DFT results

When AgAlB4 [P6/mmm] is calculated with RPA@r2SCAN, the ΔHf is 0.15 eV/atom. We ran DFT-LDA on VWS2Te2 [P3m1] (at the lattice parameters of NbWS2Te2) and found that its density of states within about 0.2 eV of the Fermi energy is 0.427 states/eV per atom, its spin polarisation in the vicinity of the Fermi level is -50.59 % and its largest single-site spin moment (m_max) is 0.538 μ_B. When TiIr [Cmmm] (biaxially strained by +0.75% in the (001) plane) is calculated with r2SCAN meta-GGA, the density of states within about 0.2 eV of the Fermi energy is 0.649 states/eV per atom, the mean Fermi velocity ⟨vF⟩ is 3.664 10⁵ m/s, the energy difference ΔE with respect to the unstrained lattice is 2.560 meV atom⁻¹ and the half-trace of the in-plane stress tensor (compression negative) is 3.579 GPa. When rhombohedral LaAlO3 [R-3c] (uniaxially strained by +1% along [11-20]) is calculated with DFT (PBEsol), the energy difference ΔE with respect to the unstrained lattice is 0.621 meV atom⁻¹ and the axial stress under uniaxial loading (tensile positive) is 2.599 GPa. We ran DD-r2SCANH on Sc2Se2Te [Immm] (on the lattice of Y2Se2Te) and found that its computed lowest direct bandgap is 2.389 eV. When MgSc2Pd3 [P4/mmm] is calculated with r2SCAN meta-GGA (remark: without LO-TO splitting), the maximum zone-center phonon frequency (no LO-TO splitting) is 281 1/cm. We ran rVV10 on Pt2Br5ClI2 [Cm] and found that its nearest-neighbor distance averaged over Cl atoms is 2.489 angstrom and its nearest-neighbor distance averaged over Br atoms is 2.552 angstrom. When RhPt2Zn [Cmmm] (biaxially strained by -1.5% in the (001) plane) is calculated with HSEsol, the density of states within about 0.2 eV of the Fermi energy is 0.548 states/eV per atom, the mean Fermi velocity ⟨vF⟩ is 6.420 10⁵ m/s and the half-trace of the in-plane stress tensor (compression negative) is -6.420 GPa. We ran DFT (PBEsol) on La8Se3O [Cm] and found that its ΔHf is -1.26 eV/atom. We ran DFT-LDA on KYO2 [P6_3/mmc] (remark: without LO-TO splitting) and found that its maximum zone-center phonon frequency (no LO-TO splitting) is 520 1/cm. We ran DFT (PBEsol) on CdAlSbSe [R3m] and found that its lowest Γ-point phonon frequency excluding acoustic modes (imaginary reported as negative) is 41.18 1/cm. When TiNbWAl9 [Fmm2] is calculated with DFT (PBEsol), the lattice constant a is 5.376 angstrom, the b-axis length is 8.451 angstrom, the lattice constant c is 16.12 angstrom, the calculated density is 5.146 g/cm^3 and the average distance from each atom to its closest neighbor is 2.673 angstrom. When Mg3NiO4 [Pm-3m] (uniaxially strained by -1.5% along [110]) is calculated with MACE-MPA-0+D3(BJ) (machine-learned potential), the maximum zone-centre phonon frequency ω_max of the modelled cell is 545.0 1/cm, the energy difference ΔE with respect to the unstrained lattice is 1.862 meV atom⁻¹ and the axial stress under uniaxial loading (tensile positive) is -4.305 GPa. We ran DFT (PBEsol) on Ga4SiO8 [C2/m] and found that its static dielectric constant κ is 11.0. When FePd2Rh [I-4m2] (4 GPa) is calculated with r2SCAN+rVV10, the net magnetization is 1.18 μB per atom. We ran DFT-LDA on P2Se [P2_1/m] (biaxially strained by +0.75% in the (001) plane) and found that its computed E_gap is 0.00 eV. We ran PET-OMAD-S (machine-learned potential) on fluorite-type AuIn2 (uniaxially strained by -0.8% along [111]) and found that its V/N is 23.3 A^3/atom. Measurements on unstrained AuIn2 (Fm-3m) find a volume of 22.91 Å³/atom (diffraction). When Ta2Fe3Ni [R-3m] is calculated with PET-OMat-S (machine-learned potential), the single-crystal elastic constant C44 is 79.91 GPa, the Voigt-Reuss-Hill Poisson ratio ν_VRH is 0.282, the longitudinal sound velocity vl (polycrystalline) is 4.940 km s⁻¹, the transverse acoustic velocity vT in polycrystalline form is 2.723 km s⁻¹ and the θD^el is 384.0 K. We ran DFT (PBEsol) on CaPbTe2 [P4/mmm] (remark: doubtful) and found that its static dielectric constant κ is 56.6. When TeSe2 [R-3m] (uniaxially strained by +0.5% along [1-100]) is calculated with rev-vdW-DF2, the lowest Γ-point phonon frequency excluding acoustic modes (imaginary reported as negative) is 88.86 1/cm. We ran DFT (PBEsol) on ZnZrN2 [I-42d] (remark: without LO-TO splitting) and found that its maximum zone-center phonon frequency (no LO-TO splitting) is 718 1/cm. We ran DFT (PBEsol) on Cu3Sc2AlO6 [C2/m] (remark: doubtful) and found that its average electron effective mass is 0.98 m_e. We ran revTPSS on Zr3C2S [P63/mmc] and found that its density of states within about 0.4 eV of the Fermi energy is 0.213 states/eV per atom. We ran PBEsol+DMFT on TiOsCoGa [F-43m] and found that its computed E_gap is 0.00 eV. We ran PBEsol+D3(BJ) on B3 AlSb and found that its V/N is 28.8 A^3/atom. When it is measured, the volume is 28.86 Å³/atom (diffraction). When MgBeSi2P4 [I-4] is calculated with PET-OMAD-S (machine-learned potential), the arithmetic mean of the Voigt and Reuss shear moduli is 43.63 GPa, the Young's modulus E in the Hill approximation is 111.7 GPa, the maximum zone-centre phonon frequency ω_max of the modelled cell is 534.0 1/cm, the Voigt-Reuss-Hill Poisson ratio ν_VRH is 0.280, the longitudinal sound velocity vl (polycrystalline) is 7.734 km s⁻¹ and the transverse acoustic velocity vT in polycrystalline form is 4.278 km s⁻¹. We ran DFT (PBEsol) on Ti5W3 [Cmmm] and found that its lowest Γ-point phonon frequency excluding acoustic modes (imaginary reported as negative) is 38.36 1/cm. We ran r2SCAN+D3(BJ) on SrOBr [C2/m] and found that its computed lowest direct bandgap is 3.499 eV. We ran HSE06 hybrid DFT on ZrTaFe2 [P4/mmm] and found that its computed E_gap is 0.00 eV. We ran r2SCAN meta-GGA on CuPSe [Pmn21] and found that its lowest Γ-point phonon frequency excluding acoustic modes (imaginary reported as negative) is 93.26 1/cm. We ran r2SCAN meta-GGA on ordered ScP0.25As0.75 [Cmmm] (uniaxially strained by +1.5% along [010]) and found that its computed E_gap is 0.00 eV. When Au4Ag2ZnCd [I4/mmm] (uniaxially strained by +3% along [110]) is calculated with DFT (PBEsol) (remark: without LO-TO splitting), the maximum zone-center phonon frequency (no LO-TO splitting) is 165 1/cm.